Simulation summary

crystal; space group; case; functional; remark; result; experimental value
SrLaNaSSe₂; Cmcm; -; HSE06; -; "theoretical density 4.414 g/cc; mean nearest-neighbour distance 2.785 Å; lattice parameter a 4.394 Å; unit cell dimension b 13.84 Å; lattice parameter c 10.88 Å; mean distance between the sodium site and the 4 closest atoms 2.667 Å"; -
Cu₂CdSnS₂Se₂; C2; (001) in-plane biaxial strain of +1.5%; PET-OMAD-S (machine-learned potential); without LO-TO splitting; highest-frequency Γ mode without LO–TO splitting 306 cm⁻¹; -
Ti₃Ga; Pm3̄n; -; PBEsol; -; heat of formation -0.35 eV per atom; -
LaIBr₂; Cmc2₁; ε_[100] = +2%, uniaxial; optB88-vdW; -; volume per atom 34.8 Å³/atom; -
CrRu; Pm-3m; -; BEEF-vdW; -; volume per atom 13.4 Å³/atom; -
ordered Hg₀.₂₅Zn₀.₇₅S₀.₂₅Te₀.₇₅; P3m1; (101̄0) in-plane biaxial strain of +0.8%; revPBE0; -; "computed Eg (direct) 1.180 eV; energy difference ΔE with respect to the unstrained lattice 1.011 meV per atom; mean in-plane stress σ∥ (positive = tensile) 0.703 GPa"; -
NiB4; R-3m; -2% biaxial strain in the (0001) plane; HSE06; -; volume per atom 7.0 Å³/atom; -
GaAl2BAs4; P3m1; -; optB88-vdW; -; "polycrystalline shear modulus in the Voigt-Reuss-Hill approximation 42.72 GPa; VRH Young's modulus 106.7 GPa; elastic stiffness coefficient c11 127.6 GPa; elastic stiffness coefficient c12 45.63 GPa; elastic stiffness coefficient c13 31.26 GPa; elastic stiffness coefficient c33 166.9 GPa"; -
ZrZn₅; Cmmm; -; r2SCAN; -; wavenumber of the lowest-lying optical phonon at the Brillouin zone centre (negative if imaginary) 86.29 cm⁻¹; -
Pt₇Ni₂; P3̄1m; (112̄0) in-plane biaxial strain of +2.4%; HSE12s; doubtful; "energy difference ΔE with respect to the unstrained lattice 17.99 meV per atom; mean in-plane stress σ∥ (positive = tensile) 7.989 GPa"; -
LiMgP; R3̄m; -; SCAN+rVV10; -; computed bandgap energy 1.89 eV; LiMgP (F-43m): optical gap 2.43 eV (taken as a direct gap, at an unstated temperature)
ordered ZnSe₀.₆S₀.₂Te₀.₂; Cm; (001) in-plane biaxial strain of +2%; r2SCAN; -; computed bandgap energy 1.54 eV; -
RbAgS; P6₃/mmc; -; PBEsol; -; compression modulus 37 GPa; -
Mo₂C; P3̄1m; -; r2SCAN; -; wavenumber of the lowest-lying optical phonon at the Brillouin zone centre (negative if imaginary) 125.0 cm⁻¹; -
Sc₂In₂S; R3̄m; ε_[112̄0] = -0.5%, uniaxial; r2SCAN; without LO-TO splitting; highest-frequency Γ mode without LO–TO splitting 360 cm⁻¹; -
Zn3CdO2S2; C2; +1% biaxial strain in the (001) plane; vdW-DF-cx; -; computed Eg (direct) 0.838 eV; -
KCdP; P-6m2; -; PET-OMAD-S (machine-learned potential); -; volume per atom 27.6 Å³/atom; -
ordered Cs₀.₂₅K₀.₂₅Rb₀.₅MgP; I4mm; -; HSE06; -; effective mass of electrons 0.21 m_0; -
VIr3; Pm-3m; at 3 GPa; MS2; -; "density of electronic states g(E) within roughly 0.2 eV on either side of the Fermi level 0.466 states/eV per atom; mean Fermi speed 5.305 10⁵ m/s"; -
Ga₃AlNSb₃; Pmm2; -; rev-vdW-DF2; -; heat of formation 0.07 eV per atom; -
ordered HgS₀.₂₅Se₀.₂₅Te₀.₅; I4̄2m; ε_[110] = +2.4%, uniaxial; optB88-vdW; -; volume per atom 32.6 Å³/atom; -
ZrSi2-type HfGe₂; -; -; optB88-vdW; -; volume per atom 18.6 Å³/atom; volume 18.03 Å³/atom (diffraction)
hexagonal ZnTe; P6₃mc; (112̄0) in-plane biaxial strain of +1%; PBEsol; -; volume per atom 28.3 Å³/atom; unstrained ZnTe (P63mc): volume 27.59 Å³/atom (diffraction)
Mg2HgZn2Te5; R3m; -; PBEsol+D3(BJ); -; computed Eg (direct) 0.689 eV; -